Computed values

[optB88-vdW] SrH2O2 (Pnma): calculated widest band gap in the vicinity of the Fermi level = 4.172 eV, calculated E_LUMO − E_HOMO = 4.172 eV
[HSE06] SrPO3F (P21/c, No. 14), neutral O_i, 24 atoms per supercell: calculated widest band gap in the vicinity of the Fermi level = 6.800 eV, calculated E_LUMO − E_HOMO = 6.800 eV
[HSE06] double perovskite Sr2LuBiO6, Hf_Lu, 1 out of 4 (remark: doubtful): calculated widest band gap in the vicinity of the Fermi level = 2.422 eV
[DD-RSH-CAM] KLi2SbSe4 (I-42m, No. 121): calculated widest band gap in the vicinity of the Fermi level = 2.782 eV, calculated E_LUMO − E_HOMO = 2.782 eV
[HISS] stannite Cu2CdSnSe4, Mn_Cu, with 10% manganese (remark: doubtful: the moment doesn't fit the electron count, so bands are partly filled on this k-mesh): calculated widest band gap in the vicinity of the Fermi level = 1.042 eV, calculated E_LUMO − E_HOMO = 0.000 eV, net magnetic moment of the simulation cell (spin only) = 4.75 Bohr magnetons, maximum site-projected spin moment = 4.584 Bohr magnetons; vs measured: undoped Cu2CdSnSe4 (stannite, I-42m): band gap = 0.9 eV (298 K)
[DD-r2SCANH] Mg3N2 (Ia-3, No. 206), Ge_N (site 2 of 2), 1 out of 16 (remark: doubtful): calculated widest band gap in the vicinity of the Fermi level = 1.582 eV; vs measured: undoped Mg3N2 (anti-bixbyite, Ia-3): band gap = 2.8 eV
[N12] wolframite InTaO4 (P2/c, No. 13), P_O (next to 1 In and 2 Ta), with 12.5% phosphorus: calculated widest band gap in the vicinity of the Fermi level = 0.582 eV, calculated E_LUMO − E_HOMO = 0.000 eV
[PBE0] InGaAl2P4 (R3m, No. 160): calculated widest band gap in the vicinity of the Fermi level = 2.618 eV, calculated E_LUMO − E_HOMO = 2.618 eV
[HSE06] Ga3AlP2As2 (Fmm2), Sn substituting for P, 1 in 8: calculated widest band gap in the vicinity of the Fermi level = 1.153 eV, calculated E_LUMO − E_HOMO = 0.000 eV
[DD-RSH-CAM] Pb7S3Se4 (Cm, No. 8), Te_Se (site 1 of 4), 1 out of 12: calculated widest band gap in the vicinity of the Fermi level = 0.571 eV, calculated E_LUMO − E_HOMO = 0.571 eV
[PBEsol+SOC] LiNbO3-type LiTaO3: calculated widest band gap in the vicinity of the Fermi level = 3.645 eV, calculated E_LUMO − E_HOMO = 3.645 eV; vs measured: optical gap = 4.7 eV (near-stoichiometric ferroelectric LiTaO3, UV-visible-NIR absorption)
[HLE17] MgCd7Te8 (Fmm2, No. 42), neutral Va_Te (site 4 of 4), 32 atoms per supercell: calculated widest band gap in the vicinity of the Fermi level = 1.511 eV, calculated E_LUMO − E_HOMO = 1.511 eV
[HSE06] wurtzite-stannite MgCu2SiS4, Mn_Cu, 1 out of 8: calculated widest band gap in the vicinity of the Fermi level = 2.156 eV, calculated E_LUMO − E_HOMO = 0.562 eV, net magnetic moment of the simulation cell (spin only) = 4 Bohr magnetons, maximum site-projected spin moment = 3.770 Bohr magnetons; vs measured: undoped MgCu2SiS4 (Pmn21): band gap = 3.2 eV (powder, UV/Vis/NIR diffuse reflectance)
[HSE06] Sc3Al3N2O6 (C2/m, No. 12), neutral Va_N, 28 atoms per supercell: calculated widest band gap in the vicinity of the Fermi level = 0.737 eV, calculated E_LUMO − E_HOMO = 0.707 eV, net magnetic moment of the simulation cell (spin only) = 1 Bohr magnetons, maximum site-projected spin moment = 0.192 Bohr magnetons
[GAM] MgCd2ZnTe4 (Pmm2), neutral Mg vacancy, 32-atom cell (remark: doubtful: the moment doesn't fit the electron count, so bands are partly filled on this k-mesh): calculated widest band gap in the vicinity of the Fermi level = 1.186 eV, calculated E_LUMO − E_HOMO = 0.000 eV
[r²SCAN] Sr2PAt (R-3m, No. 166), neutral At_Sr, 28 atoms per supercell: calculated widest band gap in the vicinity of the Fermi level = 0.797 eV, calculated E_LUMO − E_HOMO = 0.000 eV
[v2-sregTM] ZrPtSSe3 (Pm), neutral S-on-Pt antisite, 24-atom cell: calculated widest band gap in the vicinity of the Fermi level = 0.464 eV, calculated E_LUMO − E_HOMO = 0.464 eV
[HSE06] CuHg2AlTe4 (Pmn21, No. 31), Ni_Al, 1 out of 4: calculated widest band gap in the vicinity of the Fermi level = 0.330 eV, calculated E_LUMO − E_HOMO = 0.000 eV
[Hartree-Fock] Zn3InAlSe6 (R3, No. 146): calculated widest band gap in the vicinity of the Fermi level = 8.517 eV, calculated E_LUMO − E_HOMO = 8.517 eV
[B3LYP] Cs3RbK2Bi2 (P3m1, No. 156), Na_Rb, 1 out of 4: calculated widest band gap in the vicinity of the Fermi level = 0.846 eV, calculated E_LUMO − E_HOMO = 0.846 eV
[HSE06] Ca2CoCuN2 (Pmmm), neutral Co vacancy, 24-atom cell (remark: doubtful): calculated widest band gap in the vicinity of the Fermi level = 1.377 eV
[r2SCAN+rVV10] alpha-NiMoO4: calculated widest band gap in the vicinity of the Fermi level = 2.279 eV, calculated E_LUMO − E_HOMO = 2.279 eV; vs measured: optical gap = 2.81 eV (powder, UV-Vis diffuse reflectance)
[HSE12s] Ga2S2Te (I41md, No. 109), P_S, 1 out of 12 (remark: doubtful): calculated widest band gap in the vicinity of the Fermi level = 2.615 eV, net magnetic moment of the simulation cell (spin only) = 0.000 Bohr magnetons, maximum site-projected spin moment = 0.002 Bohr magnetons
[r²SCAN] stannite Cu2ZnSiTe4 (I-42m, No. 121), Pb_Si, 1 out of 5: calculated widest band gap in the vicinity of the Fermi level = 0.452 eV, calculated E_LUMO − E_HOMO = 0.086 eV; vs measured: undoped Cu2ZnSiTe4 (stannite, I-42m): band gap = 1.47 eV (300 K, direct)
[r²SCAN] InGa5Al2N8 (P-4m2, No. 115), neutral Va_N (next to 1 Al, 2 Ga and 1 In), 32 atoms per supercell: calculated widest band gap in the vicinity of the Fermi level = 2.640 eV, calculated E_LUMO − E_HOMO = 0.000 eV
[HSE06] monoclinic ZnAs2: calculated widest band gap in the vicinity of the Fermi level = 0.901 eV, calculated E_LUMO − E_HOMO = 0.901 eV; vs measured: band gap = 0.9 eV (298 K)
[HSE06] β-CaB2H8 (P42/m, No. 84), neutral Va_Ca, 44 atoms per supercell: calculated widest band gap in the vicinity of the Fermi level = 3.301 eV, calculated E_LUMO − E_HOMO = 1.844 eV, net magnetic moment of the simulation cell (spin only) = 2 Bohr magnetons, maximum site-projected spin moment = 0.192 Bohr magnetons
[HSE06] chalcopyrite CuGaSe2, B_Ga, 1 out of 10: calculated widest band gap in the vicinity of the Fermi level = 1.565 eV, calculated E_LUMO − E_HOMO = 1.565 eV; vs measured: undoped CuGaSe2 (chalcopyrite, I-42d): band gap = 1.63 eV (298 K)
[TM] Cs2Sb (Pnma, No. 62), neutral Va_Cs (11-fold site), 48 atoms per supercell: calculated widest band gap in the vicinity of the Fermi level = 0.231 eV, calculated E_LUMO − E_HOMO = 0.000 eV
[HSE06+D3(BJ)] ZrTi4S10 (P-3m1, No. 164): calculated widest band gap in the vicinity of the Fermi level = 0.522 eV, calculated E_LUMO − E_HOMO = 0.522 eV
[HSE06+D3(BJ)] O1-NiO2 (P-3m1), Si substituting for Ni, 1 in 9: calculated widest band gap in the vicinity of the Fermi level = 2.555 eV, calculated E_LUMO − E_HOMO = 2.555 eV
[HSE06] RbBiF6 (R-3, No. 148): calculated widest band gap in the vicinity of the Fermi level = 5.570 eV, calculated E_LUMO − E_HOMO = 5.570 eV